Computed values

Task: estimate the r²SCAN+D4 result for orthorhombic Nb2O4(TeO3) (space group P2_12_12_1, #19).
Answer: atomic volume 13.4 Å^3/atom

Task: estimate the r²SCAN+rVV10 result for orthorhombic KCuZrSe3 (space group Cmcm, #63).
Answer: ρ 5.03 g/cm3, E_hull (compound itself excluded from the hull) -56 meV atom⁻¹ and cohesive energy 4.51 eV atom⁻¹

Task: estimate the HSE06, of the electrons alone, at long wavelengths result for orthorhombic NaY(O2)2 (space group Fddd, #70).
Answer: birefringence δ 0.186 and refraction index 1.698

Q: What does r²SCAN+D4 give for tetragonal NOClF4 (space group I4/m, #87)?
A: The Vzz(Cl) is -75.64 10²¹ V/m², the EFG asymmetry parameter η at Cl is 0.00, the chlorine-35 nuclear quadrupole resonance (NQR) frequency is 74.71 MHz and the CQ(³⁵Cl) is 149.42 MHz.

Task: estimate the DFT-HSE06 result for Rb2BaO2 (space group P-3m1).
Answer: calculated Eg^dir 1.59 eV and ρ 4.11 g/cm3

Q: What does DFT-HSE06 give for orthorhombic BiFeO4 (space group Cmmm, #65)?
A: The calculated energy band gap is 1.19 eV.

Q: What does r²SCAN+U give for tetragonal CsFeO2 (space group I-42d, #122)?
A: The atomic volume is 18.5 Å^3/atom.

Task: estimate the DFT-r2SCAN result for orthorhombic LuRuB2 (space group Pnma, #62) (wavelength: 633, thickness: 10).
Answer: C* (CIE L*C*h) 10, solar absorptance of a flat surface 50 %, T_vis (daylight, 10 nm thick film) 23 %, spectral width of the hyperbolic region 0.00 eV and difference in reflectivity between polarization directions at a wavelength of 633 nm 5 points

Experiment gives ZrOS (P213) a density of 4.87 g/cm³ (cubic).
Q: What does r²SCAN+rVV10 give for cubic ZrOS (space group P2_13, #198)?
A: The ρ is 4.98 g/cm3, the E_hull (compound itself excluded from the hull) is -46 meV atom⁻¹ and the cohesive energy is 6.81 eV atom⁻¹.

Q: What does phonons alone in r²SCAN, at 300 K give for Zr6RuBi2 (space group P-62m)?
A: The 300 K mean free path of conduction electrons is 1.4 nm.

Task: estimate the DFT-r2SCAN result for rhombohedral TlRhO3 (space group R3c, #161).
Answer: heat of formation -0.83 eV atom⁻¹

When NaAsSe2 (gamma, monoclinic Pc) is measured, the band gap is 1.87 eV (powder, 300 K, diffuse reflectance).
Task: estimate the DD-RSH-CAM with spin-orbit coupling result for monoclinic NaAsSe2 (space group Cc, #9).
Answer: calculated energy band gap 2.06 eV

Q: What does DFT-r2SCAN give for tetragonal WGe2 (space group I4/mmm, #139)?
A: The plasma energy ħω_p (r2SCAN) is 2.84 eV, the r2SCAN resistivity of a square wire of width 8 nm at 300 K is 36.1 micro-ohm cm, the phonon-limited resistivity at 77 K from the Ziman formula (r2SCAN) is 3.99 micro-ohm cm, the r2SCAN relative temperature coefficient of the electron-phonon resistivity, d(ln ρ)/dT, at 300 K is 0.366 % per K, the Drude relaxation time at 300 K (r2SCAN) is 21.9 fs and the resistivity ratio of the least conductive to the most conductive direction at the r2SCAN level is 1.62.

Task: estimate the perturbation theory (r²SCAN) result for CaHgO2 (space group R-3m) (temperature: 300, bands: hse06, carriers: holes, doping: 19).
Answer: ε∞ used in AMSET 3.9

Q: What does DFT-r2SCAN give for cubic Ba2PtHg (space group Fm-3m, #225)?
A: The heat of formation is -0.63 eV atom⁻¹.

Task: estimate the DFT-r2SCAN result for orthorhombic Pd6SiP (space group Amm2, #38).
Answer: heat of formation -0.53 eV atom⁻¹